Formula, Symmetry, Case, Functional, Remark, Calculated VBM–CBM gap [eV], lab value
InPdScMg, "F4̄3m, #216", -, HSE06 hybrid DFT, -, 0.0, -
InCdPS, "R3m, #160", -, DFT-LDA, -, 0.5, -
Al₅InSb₆, "P3m1, #156", -, TPSSh, -, 1.2, -
AlGa₄ScSb₆, "P3m1, #156", -, DD-RSH-CAM, -, 0.9, -
NbIO₄F₂, "P1, #1", -, PBEsol+DMFT, -, 3.7, -
La2Al2Se3S, Pm, -, mBJ, -, 1.3, -
WScCa₂O₆, "C2/m, #12", -, HSE06 hybrid DFT, -, 0.0, -
Sc₂SbO₂, "I4/mmm, #139", -, HSE06 hybrid DFT, -, 0.0, -
Ag3NO3S, R3c, -, HSE06 hybrid DFT, -, 2.8, -
AlB₃N₄, "P4̄3m, #215", "under uniaxial strain of +3% in the [111] direction, other dimensions fixed", DFT (PBEsol), -, 3.3, -
PbMgSSe, "P6̄m2, #187", -, B1WC, -, 1.3, -
Sr₂CN₂O, "R3̄m, #166", -, HSE06 hybrid DFT, -, 4.9, -
zircon-type VScO₄, -, -, PBEsol0, -, 4.8, "optical gap 3.49 eV (77 K, lowest band of the luminescence excitation spectrum)"
N₂O, "Pnma, #62", 1 GPa, r²SCAN+D3(BJ), -, 6.3, -
spinel MgV2O4, Fd-3m, -1.6% uniaxial strain along [001], MS-B86bl, not the ground state, 0.0, -
NaLaSrSSe₂, "Cmcm, #63", -, vdW-DF-C09, -, 1.7, -
InZr₄N₂S, "P6̄m2, #187", -, r²SCAN+D3(BJ)-ATM, -, 0.0, -
SiSe₂, "C2/c, #15", -, rVV10, doubtful: it relaxed to a cell whose proportions differ from the given one's by over 8%, 1.3, SiSe2 (phase not stated): band gap 2.4 eV
Cu₃NbMg₂, "P4/mmm, #123", -, BEEF-vdW, -, 0.0, -
SnK₂SeTe, "P2₁/m, #11", -, DFT (PBEsol), -, 0.8, -
GaInAg₂SSe₃, "P1, #1", -, HSE06 hybrid DFT, -, 1.3, -
Sn₃As₄, "I4̄3d, #220", -, HSE06 hybrid DFT, -, 0.5, -
SnSi₇, "Amm2, #38", cell parameters taken from GeSi₇, HSE06 hybrid DFT, -, 0.5, -
SrBa₃Ge₂S₈, "Pm, #6", -, HSE06 hybrid DFT, -, 3.6, -
In₄AgNi, "P4/mmm, #123", 6 GPa, HISS, -, 0.0, -
Zn₂Mg₃O₅, "C2/m, #12", -1.5% (010) biaxial strain, MGGAC, -, 3.8, -
Al₄In₂P₃As₃, "P3m1, #156", -, OFR2, -, 0.9, -
Cs2NaRhF6, Fm-3m, -, rSCAN, -, 2.5, -
PbHfO₄, "P4̄2₁m, #113", cell parameters taken from HfSnO₄, BLYP, -, 1.1, -
InSc₂Y₂N₅, "Immm, #71", -, r²SCAN+rVV10, -, 1.0, -
AlWBa₂O₆, "Fm3̄m, #225", -, DFT (PBEsol), -, 0.0, -
Sc₂Sr₃O₆, "I4/mmm, #139", -, HSE06 hybrid DFT, -, 4.0, -